PtS<sub>2</sub> (platinum disulfide) (R-3m, rhombohedral), at 2 GPa
functional: LDA
V/N: 20 Å³ per atom
expt.: PtS2 (P-3m1) at ambient pressure: volume = 18.26 Å³/atom (diffraction)

AsS (P63/mmc), at 4.5 GPa
functional: r²SCAN+D3(BJ)
V/N: 17 Å³ per atom
expt.: AsS (P21/c) at ambient pressure: volume = 24.89 Å³/atom (293 K, diffraction)

MgIr2O6 (P42/mnm)
functional: r²SCAN
V/N: 11 Å³ per atom

In<sub>3</sub>Ga<sub>2</sub>P<sub>4</sub>As (I-4m2, tetragonal), at 1.5 GPa
functional: GFN1-xTB (tight binding)
V/N: 24 Å³ per atom

Cs2CeI6 (P-3m1)
functional: SG4
V/N: 46 Å³ per atom

LaY<sub>3</sub>Ag<sub>4</sub>O<sub>4</sub> (I4mm, tetragonal), -2% biaxial strain in the (100) plane
functional: MACE-MPA-0 (machine-learned potential)
V/N: 19 Å³ per atom

scheelite-type zirconium silicate, at 4 GPa
functional: HSE
V/N: 10 Å³ per atom
expt.: ZrSiO4 (I41/a) at ambient pressure: volume = 9.81 Å³/atom (diffraction)

Sc<sub>2</sub>AsSb (Fd-3m, cubic)
functional: GGA-PBEsol
V/N: 22 Å³ per atom

NiSbSe<sub>4</sub> (C2/m, monoclinic), at 1 GPa
functional: rVV10
V/N: 23 Å³ per atom

Ti3V2Hf3 (Immm)
functional: MACE-MPA-0 (machine-learned potential)
V/N: 18 Å³ per atom

Cu<sub>3</sub>As<sub>2</sub>O<sub>8</sub> (P-1, triclinic)
functional: GGA-PBEsol
remark: not the ground state
V/N: 12 Å³ per atom
expt.: Cu3As2O8 (P21/c): volume = 11.85 Å³/atom (diffraction)

Mn<sub>3</sub>FeCo<sub>4</sub> (Pmmm, orthorhombic)
functional: GGA-PBEsol
V/N: 11 Å³ per atom